Calculations on MgFeNpO6 (P-31c) with DFT-HSE06 yield a computed minimum direct band gap of 2.67 eV and a computed electronic band gap E_g with SOC included of 2.49 eV.
Calculations on Na3LiPu2S6 (C2/m) with DFT-HSE06 yield a computed minimum direct band gap of 1.74 eV.
With r2SCAN+rVV10, we obtain for ScTm2Rb3Te6 (No. 12) (remark: 4f levels left out) a computed minimum direct band gap of 1.88 eV.
With DFT-HSE06, we obtain for VBr3 (No. 2) a computed minimum direct band gap of 2.26 eV.
With DFT-HSE06, we obtain for K2RuBr6 (C2/m) a computed minimum direct band gap of 1.69 eV.
With DFT-HSE06, we obtain for Ba2VN3 (Cmcm) a computed minimum direct band gap of 1.92 eV and a computed electronic band gap E_g with SOC included of 1.80 eV.
Calculations on Bi4O4Se3 (No. 38) with GW (G0W0@r2SCAN) yield a computed minimum direct band gap of 1.72 eV, a QP renormalization factor Z_VBM of 0.76, a quasiparticle renormalization factor Z at the CBM of 0.80, a computed electronic band gap E_g with SOC included of 0.89 eV and a computed minimum direct band gap with spin-orbit coupling of 1.00 eV.
With DFT-HSE06, we obtain for TlRbS (No. 156) a computed minimum direct band gap of 2.24 eV, a computed electronic band gap E_g with SOC included of 2.11 eV and a computed minimum direct band gap with spin-orbit coupling of 2.16 eV.
Calculations on MnMgCaF6 (No. 163) with r2SCAN+U yield a computed minimum direct band gap of 4.94 eV.
Calculations on Re2AcO8Br (No. 12) with DFT-HSE06 yield a computed minimum direct band gap of 3.89 eV, a computed electronic band gap E_g with SOC included of 3.64 eV and a computed minimum direct band gap with spin-orbit coupling of 3.68 eV.
Calculations on NbRb2O3F (No. 107) with DFT-HSE06 yield a computed minimum direct band gap of 3.88 eV and a computed electronic band gap E_g with SOC included of 2.98 eV.
With DFT-HSE06, we obtain for Os3Sn15O14 (No. 8) a computed minimum direct band gap of 2.57 eV, a computed electronic band gap E_g with SOC included of 2.45 eV and a computed minimum direct band gap with spin-orbit coupling of 2.56 eV.
Calculations on V2SnSrO8 (No. 15) with DFT-HSE06 yield a computed minimum direct band gap of 5.09 eV, a computed electronic band gap E_g with SOC included of 4.86 eV and a computed minimum direct band gap with spin-orbit coupling of 5.09 eV.
Calculations on AgCuAlF6 (P-31c) with DFT-HSE06 yield a computed minimum direct band gap of 3.30 eV.
With DFT-HSE06, we obtain for AlNaF4 (No. 63) a computed minimum direct band gap of 9.19 eV and a computed electronic band gap E_g with SOC included of 9.19 eV.
With DFT-r2SCAN, we obtain for In2ZnMgF6 (No. 225) a computed minimum direct band gap of 3.03 eV.
Calculations on In2Cs3F9 (No. 164) with DFT-HSE06 yield a computed minimum direct band gap of 6.18 eV and a computed electronic band gap E_g with SOC included of 6.15 eV.
Calculations on BaNaBO3 (No. 12) with DFT-HSE06 yield a computed minimum direct band gap of 5.53 eV and a computed electronic band gap E_g with SOC included of 5.54 eV.
With GW (G0W0@r2SCAN), we obtain for O'-form P2O5 a computed minimum direct band gap of 9.41 eV, a QP renormalization factor Z_VBM of 0.81 and a quasiparticle renormalization factor Z at the CBM of 0.86.
Calculations on MnKRb2F6 (No. 87) with DFT-HSE06 yield a computed minimum direct band gap of 3.72 eV.
With DFT-HSE06, we obtain for CuBaP (No. 187) a computed minimum direct band gap of 1.25 eV and a computed electronic band gap E_g with SOC included of 0.54 eV.
With DFT-HSE06, we obtain for Ca2PbCl6 (P-31m) a computed minimum direct band gap of 5.25 eV, a computed electronic band gap E_g with SOC included of 4.27 eV and a computed minimum direct band gap with spin-orbit coupling of 4.34 eV.
Calculations on TiRhF6 (No. 2) with DFT-HSE06 yield a computed minimum direct band gap of 2.58 eV.
With GW (G0W0@r2SCAN), we obtain for tetradymite (Bi2Te2S) a computed minimum direct band gap of 0.85 eV, a QP renormalization factor Z_VBM of 0.76 and a quasiparticle renormalization factor Z at the CBM of 0.78. Experiment gives Bi2Te2S (R-3m) a band gap of 0.22 eV (polycrystal, from the Seebeck coefficient against temperature).